- rhombohedral GaAlSe3 (R32, No. 155): MACE-MPA-0+D3(BJ) (machine-learned potential) mean atomic volume 21 Å³/atom
- monoclinic PtPdAuCd (P2/m, No. 10), +1.5% (001) biaxial strain: PET-OMat-S (machine-learned potential) mean atomic volume 17 Å³/atom
- MgCdGe2O6 (R3), at 6 GPa: PBEsol mean atomic volume 10 Å³/atom
- orthorhombic AlB3N4 (Imm2, No. 44), P = 6 GPa: PET-OMat-S+D3(BJ) (machine-learned potential) mean atomic volume 9 Å³/atom
- paraelectric LiNbO3 (R-3c): PBE mean atomic volume 11 Å³/atom [experimental value: volume = 10.29 Å³/atom (diffraction)]
- tetragonal Hf2CrN3 (I4/mmm, No. 139): PBE mean atomic volume 11 Å³/atom
- SnRuAs2 (R3m), at 0.5 GPa: PBE mean atomic volume 25 Å³/atom
- monoclinic Ti3NbO8 (P2/m, No. 10), +1.5% (100) biaxial strain: SevenNet-l3i5 (machine-learned potential) mean atomic volume 11 Å³/atom
- RuRh4Al5 (P4/m): PET-OMat-S (machine-learned potential) mean atomic volume 13 Å³/atom
- trigonal Cd3SeTe2 (P3m1, No. 156): r²SCAN mean atomic volume 33 Å³/atom
- 14H-silicon carbide, -2.4% (0001) biaxial strain: PBEsol mean atomic volume 10 Å³/atom [experimental value: unstrained SiC (P3m1): volume = 10.35 Å³/atom (diffraction)]
- monoclinic InGa2AlO6 (Cm, No. 8), ε_[100] = -2%, uniaxial: SevenNet-l3i5 (machine-learned potential) mean atomic volume 11 Å³/atom
- Co3PtSi4 (R3): GFN1-xTB (tight binding) mean atomic volume 13 Å³/atom
- spinel MgRh2O4 (Fd-3m): PBEsol mean atomic volume 11 Å³/atom [experimental value: volume = 11.08 Å³/atom (diffraction)]
- Mg3Zn5O8 (Cm): vdW-DF2 mean atomic volume 14 Å³/atom
- Mg2AsCl (R3m), +1.5% biaxial strain in the (0001) plane: PBEsol mean atomic volume 26 Å³/atom
- Pb2SnTiO6 (P21/c): PBEsol mean atomic volume 13 Å³/atom
- tetragonal TiTaW2Mo4 (P4/mmm, No. 123), +0.75% (001) biaxial strain: PET-OMAD-S (machine-learned potential) mean atomic volume 16 Å³/atom
- tetragonal IrCoAl2 (P4/mmm, No. 123): PBE mean atomic volume 13 Å³/atom
- cubic zirconium monocarbide: PBE mean atomic volume 13 Å³/atom [experimental value: volume = 12.98 Å³/atom (298 K, diffraction)]
- rhombohedral InGaN2 (R3m, No. 160), +1.5% (0001) biaxial strain: revPBE+D3 mean atomic volume 14 Å³/atom
- rhombohedral Mg2SSe (R3m, No. 160): PET-OMAD-S (machine-learned potential) mean atomic volume 24 Å³/atom
- orthorhombic WRuO4 (Cmmm, No. 65), -2% (010) biaxial strain: PBE mean atomic volume 11 Å³/atom
- P2TeSe (R-3m): SevenNet-0 (machine-learned potential) mean atomic volume 21 Å³/atom
- hexagonal LaPt5 (P6/mmm, No. 191): r²SCAN mean atomic volume 19 Å³/atom [experimental value: volume = 18.42 Å³/atom (diffraction)]
- monoclinic Hf3ZrTa2N6 (C2, No. 5): PET-OMAD-S (machine-learned potential) mean atomic volume 11 Å³/atom
- Ti (Im-3m): CHGNet 0.3.0 (machine-learned potential) mean atomic volume 17 Å³/atom [experimental value: volume = 17.68 Å³/atom (298 K, diffraction)]
- orthorhombic Ba2SrTi3O9 (Amm2, No. 38), -1.6% (001) biaxial strain: rigid-ion Morse (force field) (remark: doubtful) mean atomic volume 12 Å³/atom
- orthorhombic GeSi3O8 (Cmmm, No. 65): LDA mean atomic volume 8 Å³/atom
- tetragonal Cs2NaBiF6 (P4/mmm, No. 123): PBEsol mean atomic volume 20 Å³/atom [experimental value: Cs2NaBiF6 (Fm-3m): volume = 19.40 Å³/atom (diffraction)]
- cubic SrMgHfTiO6 (F-43m, No. 216): r²SCAN mean atomic volume 12 Å³/atom
- hexagonal tin carbide (P63mc, No. 186), ε_[1-100] = -3%, uniaxial: PET-OMat-S (machine-learned potential) mean atomic volume 16 Å³/atom